Compound & Space group & Case & experiment & Theory & Result \\
\hline
RuNi$_2$Cu intermetallic & P$\bar{6}$m2 & +1% biaxial strain in the (11-20) plane & - & r2SCAN & frequency of the lowest Γ-point optical mode (negative values denote imaginary frequencies) 90.56 cm⁻¹ \\
Sr$_2$ScPO$_6$ & Fm$\bar{3}$m & - & - & r2SCAN & frequency of the lowest Γ-point optical mode (negative values denote imaginary frequencies) 141.2 cm⁻¹; mean high-frequency relative permittivity 4.017; polarization-averaged long-wavelength refractive index 2.004; Δn (n$_e$ − n$_o$) 0.000 \\
Ir$_3$In$_2$Al intermetallic & P4/mmm & +2.4% biaxial strain in the (001) plane & - & PET-OMat-S (machine-learned potential) & frequency of the lowest Γ-point optical mode (negative values denote imaginary frequencies) 56.95 cm⁻¹ \\
CdBeZn2S4 & P3m1 & +4.5% shear strain between [1-100] and [0001] & - & PBEsol & frequency of the lowest Γ-point optical mode (negative values denote imaginary frequencies) 42.37 cm⁻¹; mean high-frequency relative permittivity 5.980; polarization-averaged long-wavelength refractive index 2.446 \\
LaHgHfAs3 & P21/m & - & - & PBEsol & frequency of the lowest Γ-point optical mode (negative values denote imaginary frequencies) 47.15 cm⁻¹ \\
ordered In$_{0.5}$Al$_{0.5}$BAs$_2$ & Pmm2 & - & - & r2SCAN & frequency of the lowest Γ-point optical mode (negative values denote imaginary frequencies) 66.71 cm⁻¹; mean κ$_{lat}$ (T = 300 K) 24.95 W/mK; isotropic average of the lattice thermal conductivity tensor at 300 K in the absence of isotopic disorder 25.33 W/mK \\
SrCaZn intermetallic & P4/nmm & - & - & PET-OMat-S (machine-learned potential) & frequency of the lowest Γ-point optical mode (negative values denote imaginary frequencies) 57.03 cm⁻¹ \\
CuNbO$_3$ (copper niobium oxide) & C2/m & +2% biaxial strain in the (001) plane & - & HSE06 & frequency of the lowest Γ-point optical mode (negative values denote imaginary frequencies) 36.31 cm⁻¹ \\
CaPdRuSi$_2$ (calcium palladium ruthenium silicide) & I$\bar{4}$m2 & - & - & PBEsol & frequency of the lowest Γ-point optical mode (negative values denote imaginary frequencies) 163.4 cm⁻¹ \\
ordered Cd$_{0.5}$Hg$_{0.5}$Se$_{0.5}$Te$_{0.5}$ & R3m & +3% biaxial strain in the (0001) plane & - & GAM & frequency of the lowest Γ-point optical mode (negative values denote imaginary frequencies) 19.33 cm⁻¹ \\
CaCu intermetallic & Cmcm & on the lattice of CaAu & - & SevenNet-l3i5 (machine-learned potential) & frequency of the lowest Γ-point optical mode (negative values denote imaginary frequencies) 97.32 cm⁻¹ \\
I & P2/c & +2% biaxial strain in the (001) plane & - & rVV10 & frequency of the lowest Γ-point optical mode (negative values denote imaginary frequencies) 32.39 cm⁻¹ \\
ScCuS$_2$ (scandium copper sulfide) & R$\bar{3}$m & - & - & LDA & frequency of the lowest Γ-point optical mode (negative values denote imaginary frequencies) 73.05 cm⁻¹ \\
Sc$_2$Zr$_2$O$_7$ (scandium zirconium oxide) & Fd$\bar{3}$m & - & - & MACE-MPA-0 (machine-learned potential) & frequency of the lowest Γ-point optical mode (negative values denote imaginary frequencies) -167.1 cm⁻¹ \\
Hf$_2$MnN (hafnium manganese nitride) & Cmcm & - & - & PBEsol & frequency of the lowest Γ-point optical mode (negative values denote imaginary frequencies) 85.00 cm⁻¹ \\
MgScCu$_2$ intermetallic & Fm$\bar{3}$m & - & - & PBEsol & frequency of the lowest Γ-point optical mode (negative values denote imaginary frequencies) 99.33 cm⁻¹ \\
Si$_4$GePd$_3$ & R3 & - & - & PBEsol & frequency of the lowest Γ-point optical mode (negative values denote imaginary frequencies) 57.00 cm⁻¹ \\
CdBr$_3$ (cadmium bromide) & C2 & - & - & PBEsol & frequency of the lowest Γ-point optical mode (negative values denote imaginary frequencies) 21.37 cm⁻¹; mean high-frequency relative permittivity 3.744; polarization-averaged long-wavelength refractive index 1.935 \\
Au$_5$In intermetallic & C2/m & - & - & PBEsol & frequency of the lowest Γ-point optical mode (negative values denote imaginary frequencies) 44.38 cm⁻¹ \\
Y$_2$FeZnC (yttrium iron zinc carbide) & P4/mmm & +3.6% uniaxial strain along [110] & - & r2SCAN & frequency of the lowest Γ-point optical mode (negative values denote imaginary frequencies) 42.37 cm⁻¹ \\
PdPt$_2$Sb$_2$ (palladium platinum antimonide) & R$\bar{3}$m & -2% uniaxial strain along [1-100] & - & r2SCAN & frequency of the lowest Γ-point optical mode (negative values denote imaginary frequencies) 66.67 cm⁻¹ \\
chalcopyrite-type CuPN$_2$ & - & - & - & r2SCAN & frequency of the lowest Γ-point optical mode (negative values denote imaginary frequencies) 121.0 cm⁻¹; c-axis lattice thermal conductivity at 300 K 17.90 W/mK \\
ordered Cd$_{0.25}$Zn$_{0.75}$Se$_{0.75}$Te$_{0.25}$ & Cm & +3% uniaxial strain along [001] & - & Stillinger-Weber (force field) & frequency of the lowest Γ-point optical mode (negative values denote imaginary frequencies) 68.22 cm⁻¹ \\
Ba$_5$Sb$_4$O$_{15}$ & P$\bar{3}$m1 & - & - & PBEsol & frequency of the lowest Γ-point optical mode (negative values denote imaginary frequencies) 56.06 cm⁻¹ \\
Fr$_5$CuO$_2$Te & P4/mmm & - & - & HSE06 & frequency of the lowest Γ-point optical mode (negative values denote imaginary frequencies) 24.88 cm⁻¹ \\
Rb$_2$AcYSe$_4$ (rubidium actinium yttrium selenide) & P2/m & - & - & SevenNet-l3i5 (machine-learned potential) & frequency of the lowest Γ-point optical mode (negative values denote imaginary frequencies) 46.83 cm⁻¹ \\
fluorite-type strontium chloride & Fm$\bar{3}$m & -2.4% biaxial strain in the (111) plane & unstrained SrCl2 (Fm-3m): thermal conductivity = 2.2074 W/(m K) (ceramic, 299.01 K, hot pressed with 3 vol% TiO2, corrected for TiO2 and radiation, radial heat flow), thermal conductivity = 2.3 W/(m K) (300 K) & PBEsol & frequency of the lowest Γ-point optical mode (negative values denote imaginary frequencies) 131.8 cm⁻¹; mean κ$_{lat}$ (T = 300 K) 2.897 W/mK; κ$_{lat}$ ⊥ c at 300 K 2.961 W/mK; c-axis lattice thermal conductivity at 300 K 2.769 W/mK; isotropic average of the lattice thermal conductivity tensor at 300 K in the absence of isotopic disorder 2.917 W/mK \\
ditungsten nitride (W$_2$N) & P6$_3$/mmc & +0.8% biaxial strain in the (0001) plane & - & r2SCAN & frequency of the lowest Γ-point optical mode (negative values denote imaginary frequencies) 23.69 cm⁻¹ \\
SiSn & P63mc & +1% biaxial strain in the (0001) plane & - & HSE06 & frequency of the lowest Γ-point optical mode (negative values denote imaginary frequencies) 30.99 cm⁻¹ \\
Rb$_3$GaH$_6$ (rubidium gallium hydride) & Fm$\bar{3}$m & - & - & PBEsol & frequency of the lowest Γ-point optical mode (negative values denote imaginary frequencies) -205.1 cm⁻¹; mean high-frequency relative permittivity 3.682; polarization-averaged long-wavelength refractive index 1.919; Δn (n$_e$ − n$_o$) 0.000 \\
VHfWC$_3$ (vanadium hafnium tungsten carbide) & P$\bar{3}$m1 & - & - & PBEsol & frequency of the lowest Γ-point optical mode (negative values denote imaginary frequencies) 75.69 cm⁻¹ \\
C49 zirconium disilicide & - & -3% biaxial strain in the (001) plane, other dimensions held & - & r2SCAN & frequency of the lowest Γ-point optical mode (negative values denote imaginary frequencies) 171.2 cm⁻¹ \\